Simulation summary

Gd₂O₂Se (space group P-3m1), uniaxial strain ε = -0.75% along [0001]; GGA-PBEsol (remark: without LO-TO splitting); top optical phonon 433 cm-1
ZnO (space group F-43m), (111) plane strained biaxially by -1.5%; GGA-PBE (remark: without LO-TO splitting); top optical phonon 375 cm-1; vs expt.: ZnO (P63mc): highest zone-centre phonon 552 cm⁻¹ (the silent B1 mode, at 10 K, by inelastic neutron scattering, on a single crystal)
SrBa₃O₂Cl₄ (space group Cm); MACE-MPA-0 (machine-learned potential) (remark: without LO-TO splitting); top optical phonon 420 cm-1
L10 FeNi, (001) plane strained biaxially by +1%; SevenNet-l3i5 (machine-learned potential) (remark: without LO-TO splitting); top optical phonon 240 cm-1
Mg₄CdS₄Te (space group R3m); PBEsol+D3(BJ) (remark: without LO-TO splitting); top optical phonon 392 cm-1
Ba₂PCl (space group R-3m), uniaxial ε_[1-100] = +4.5%, ε_⊥ = 0; PET-OMat-S (machine-learned potential) (remark: without LO-TO splitting); top optical phonon 208 cm-1
HgCdSTe (space group Pmm2); GGA-PBE (remark: without LO-TO splitting); top optical phonon 220 cm-1
ordered Sn₀.₅Ge₀.₅ (space group F-43m); PET-OMat-S (machine-learned potential) (remark: without LO-TO splitting); top optical phonon 221 cm-1
Ga₂InAs₂Sb (space group Imm2); PET-OMat-S (machine-learned potential) (remark: without LO-TO splitting); top optical phonon 240 cm-1
Ga₃Sb₂PAs₄ (space group R3m); PET-OMat-S (machine-learned potential) (remark: without LO-TO splitting); top optical phonon 317 cm-1
gamma′-Fe₄C (space group Pm-3m); PET-OMat-S (machine-learned potential) (remark: without LO-TO splitting); top optical phonon 656 cm-1
MoPt2-type Ni₂V; r²SCAN (remark: without LO-TO splitting); top optical phonon 280 cm-1